Computed values

[r²SCAN+SOC] Ge₄Si₃ (space group I-4m2), neutral H interstitial, 28-atom cell, Si-rich (remark: doubtful: it includes the strain energy of another functional's geometry): energy of formation = 1.7 eV
[DFT-PBEsol] UPb2TeO8 (space group P21/c), (001) surface, 4.0 Å film: electron affinity = 4.1 eV
[DFT-HSE06] Ac₄Cd₄AsP₃O₄ (space group I4mm): calculated electronic band gap = 1.9 eV
[PET-OMAD-S (machine-learned potential)] SrAu₃ (space group R-3m): heat of formation = -0.5 eV/atom
[DFT-PBEsol] Sn₇Si₅ (space group Cm): ρ = 4.412 g/cm3, average nearest-neighbor distance = 2.547 angstrom, unit-cell edge length a = 11.91 angstrom, unit-cell edge length b = 4.292 angstrom, lattice parameter c = 14.30 angstrom, cell angle beta (conventional cell) = 90.09 °
[DD-RSH-CAM] orthorhombic potassium metaniobate, Ta substitutional on Nb, 1 in 8: calculated widest gap in the density of states around EF = 4.438 eV, calculated HOMO-LUMO gap = 4.438 eV
[DFT-PBEsol] stannite Cu₂ZnSiTe₄, Ru substitutional on Zn, 1 in 5 (remark: doubtful): substitutional energy = 2.2 eV
[MS-B86bl] TaAlSi (space group P3212), (0001) surface, 6.7 Å film: density of states within about 0.2 eV of the Fermi energy = 0.647 states/eV per atom
[DFT (LDA)] CaTiF6 (space group Fm-3m): calculated direct band gap = 4.956 eV
[r²SCAN+D3(BJ)] MoSSe (space group Pnnm), atomically thin sheet, 3 layers: electron affinity = 4.2 eV
[DFT-PBEsol] ErVO₄ (erbium vanadate) (space group I4₁/a), (001) slab, 11.0 Å film (remark: doubtful: the run may have ended in a false, metastable or unconverged electronic or spin state): surface energy per unit area = 0.7 J m⁻²
[r²SCAN+SOC] (11-20) BaPt₃ surface (space group R-3m), 6.8 Å film: vacuum work function = 3.9 eV
[DFT-PBEsol] BaSrBiF₂ (space group I4mm): density of states within about 0.2 eV of the Fermi energy = 0.165 states/eV per atom
[DFT-PBEsol] (11-20) Li₃NdBi₂ surface (space group P-3m1), 4.7 Å film: magnetic moment per atom = 0.5 Bohr magnetons per atom
[HISS] CoAlCl6, Rh substituting for Co in a sheet, 1 in 4: electron affinity = 4.9 eV
[r²SCAN+rVV10] Mg₂PbMnO₆ (space group R3), Li substitutional on Mg (site 1 of 2), 1 in 8: substitutional energy = 3.8 eV
[DFT-PBEsol] Ba2CN2Br2 (space group C2/m), Se substituting for Br, 1 in 8: calculated widest gap in the density of states around EF = 3.621 eV, calculated HOMO-LUMO gap = 0.000 eV
[DFT-r2SCAN] Sc4FeCo3 (space group I4/mmm), (100) surface, 10.8 Å film: surface energy per unit area = 1.5 J m⁻²
[DFT-PBEsol] (010) Cd₂ZnSe₃ surface (space group Imm2), 18.9 Å film: calculated direct band gap = 1.027 eV; vs experiment: bulk Cd2ZnSe3 (alloy, P63mc): band gap = 1.99 eV (295 K, photoluminescence)
[DFT-PBEsol] FeAlF6 (space group P-31c): highest spin magnetic moment among all atomic sites = 4.070 μ_B
[GAM] MgZn4S4Te (space group R3m), As substituting for S (site 3 of 4), 1 in 16 (remark: doubtful): net spin magnetisation per cell = 0.361 μ_B, highest spin magnetic moment among all atomic sites = 0.035 μ_B
[PET-OMAD-S (machine-learned potential)] Y₂PtAg (space group P4/mmm) (remark: without LO-TO splitting): top zone-centre optical mode = 182 1/cm
[rVV10] SnTiNb2S8 (space group C2): density of states within about 0.4 eV of the Fermi energy = 0.421 states/eV per atom
[vdW-DF3-opt1] KTiS₂ (space group R3m): density of states within about 0.4 eV of the Fermi energy = 0.653 states/eV per atom
[DFT-HSE06] Zr₃In₂Al (space group P4/mmm): calculated electronic band gap = 0.0 eV
[DFT-PBEsol] AuBi (space group Fm-3m): volume per atom = 25 A^3/atom
[MACE-MPA-0 (machine-learned potential)] ZrNi₃Ge₂ (space group P6₃/mmc): frequency of the lowest Γ-point optical mode (negative values denote imaginary frequencies) = 62.33 1/cm
[DFT-r2SCAN] BaMgAu2Zn2 (space group P-3m1), (10-10) surface, 3.9 Å film: surface energy per unit area = 1.0 J m⁻²
[DFT (LDA)] Ni₇GaP₂ (space group I4/mmm), neutral vacancy on the Ni sublattice (10-fold site), 50-atom cell: density of states within about 0.4 eV of the Fermi energy = 0.552 states/eV per atom
[DFT-PBEsol] Zr₂Ti₃CrN₆ (space group C2/m): density of states within about 0.4 eV of the Fermi energy = 0.410 states/eV per atom, spin polarization P close to the Fermi level = -1.77 %, highest spin magnetic moment among all atomic sites = 1.763 μ_B
[vdW-DF2] γ-dimagnesium silicate, Ir substitutional on Mg, 1 in 8: net spin magnetisation per cell = 1 μ_B, highest spin magnetic moment among all atomic sites = 0.708 μ_B
[HISS+SOC] Ti2SnO6 (space group P-31m), (10-10) surface, 13.0 Å film: electron affinity = 4.1 eV